Computed values

MgPb2SnS4 (space group C2/m) by PBEsol (remark: doubtful: the gap is so narrow that the bands may be inverted) => CBM effective mass 0.25 m_e
ordered MgPtAl₀.₅Ga₀.₅ (space group P6̄m2), 1:1 superlattice by WC+SOC => density of states within about 0.4 eV of the Fermi energy 0.313 states/eV per atom
CGaLaScY (space group Pmmm), 1:1 superlattice by PBEsol => ΔEf -0.42 eV/atom
AsCuSSi (space group R3m) by MACE-MPA-0 (machine-learned potential) => stiffness matrix element C44 26.41 GPa, maximum zone-centre phonon frequency ω_max of the modelled cell 440.7 cm^-1, isotropic Poisson ratio (VRH) 0.306, longitudinal sound speed in the polycrystalline material 5.014 km s⁻¹, polycrystalline shear wave velocity 2.651 km s⁻¹, ΘD (elastic) 328.2 K
Cd4MgHgSe4Te2 (space group Pmn21), 2 + 2 superlattice by PBEsol => calculated bandgap 0.36 eV
ordered Ta₀.₅Nb₀.₅Mo₃ (space group P4/mmm), 1:1 superlattice by MACE-MPA-0 (machine-learned potential) => ΔEf -0.09 eV/atom
NbS2H, sheet, two layers, parallel, S over S by r2SCAN+rVV10 => IP 6.66 eV
BaAuSn (space group Pnma) by LDA (remark: doubtful: it includes the strain energy of another functional's geometry) => ΔEf -0.73 eV/atom
BaSrOTe (space group Pma2), 2 + 2 superlattice by SCAN (remark: doubtful: it includes the strain energy of another functional's geometry) => ΔEf -2.48 eV/atom
Ag₆HgInMg₄ (space group P2/m), 1:1 superlattice by r2SCAN => density of states within about 0.4 eV of the Fermi energy 0.234 states/eV per atom
NiPd₂PtSi₂ (space group P2₁/m), 4:4 superlattice by N12 => ΔEf -0.78 eV/atom
Sb₃Te₂ (space group R3̄m) by r2SCAN => density of states within about 0.4 eV of the Fermi energy 0.489 states/eV per atom
ordered Al₀.₅Ga₀.₅Te (space group P4/mmm), 3:3 superlattice by HSE06 => density of states within about 0.4 eV of the Fermi energy 0.383 states/eV per atom
ordered TiZn₀.₅Cd₀.₅Mg₂ (space group P4/mmm), 1:1 superlattice by SevenNet-0 (machine-learned potential) (remark: not the ground state) => stiffness matrix element C44 23.44 GPa, isotropic Poisson ratio (VRH) 0.384
Sc4AuCuAgCd (space group R-3m), 2 + 2 superlattice by r2SCAN => density of states within about 0.4 eV of the Fermi energy 0.758 states/eV per atom
ordered Zn₀.₅Cd₀.₅Se₀.₂₅Te₀.₇₅ (space group R3m), 4:4 superlattice by PBEsol => atomic volume 29.5 Å^3/atom
ordered MgSe₀.₅S₀.₅ (space group Pca2₁), 2:2 superlattice by GLLB-SC => hole effective mass (harmonic mean over directions) 0.843 m_e
C₂NbSc (space group P6₃/mmc) by PBEsol => atomic volume 11.5 Å^3/atom
YGaSi2 (space group P4/mmm) by r2SCAN => ΔEf -0.28 eV/atom
MoCr2 (space group Fd-3m) by r2SCAN => density of states within about 0.4 eV of the Fermi energy 1.255 states/eV per atom
BNb₂Si (space group P6₃/mmc) by SCAN => atomic volume 14.4 Å^3/atom
ordered Pd₃Se₀.₅S₀.₅ (space group Amm2), 1:1 superlattice by HSE06 => calculated bandgap 0.00 eV
Fe₂MnNiPt₂ (space group P4mm) by PBEsol (remark: not the ground state) => ΔEf -0.11 eV/atom
Ag₃In (space group I4/mmm) by r2SCAN => length of lattice vector a 4.211 Å, unit cell dimension c 8.289 Å, crystallographic density Dx 9.907 g/cm³, average nearest-neighbour interatomic distance 2.954 Å, average distance d_avg from In to the 12 nearest atoms 2.962 Å
AuIn2 (space group P63/mmc) by r2SCAN => atomic volume 23.4 Å^3/atom; vs measured: AuIn2 (Fm-3m): volume 22.91 Å³/atom (diffraction)
TiCo2CuAlGa (space group Pmm2), 1 + 1 superlattice by r2SCAN => crystallographic density Dx 7.299 g/cm³, average nearest-neighbour interatomic distance 2.477 Å, length of lattice vector a 2.921 Å, b-axis lattice constant 4.085 Å, unit cell dimension c 12.43 Å, average distance d_avg from Al to the 14 nearest atoms 2.693 Å
Ni2TeS6 (space group P-31m) by r2SCAN (remark: doubtful: it includes the strain energy of another functional's geometry) => ΔEf -0.09 eV/atom
HfMn2Co2Zn (space group P-4m2), 2 + 2 superlattice by PBEsol => ΔEf -0.16 eV/atom
Au3GaSe4 (space group I-42m) by PET-OMat-S (machine-learned potential) => bulk elastic modulus 65 GPa
CaNiSnGe2 (space group I4mm) by WC => density of states within about 0.4 eV of the Fermi energy 0.357 states/eV per atom
ordered PbSe₀.₅S₀.₅ (space group P3̄m1), 3:3 superlattice by r2SCAN => crystallographic density Dx 7.778 g/cm³, average nearest-neighbour interatomic distance 3.031 Å, length of lattice vector a 4.296 Å, unit cell dimension c 21.05 Å, average distance d_avg from S to the 6 nearest atoms 3.002 Å, average distance d_avg from Se to the 6 nearest atoms 3.075 Å
ZnGa₂Se₄ (zinc gallium selenide) (space group P4̄2m) by r2SCAN => ΔEf -0.76 eV/atom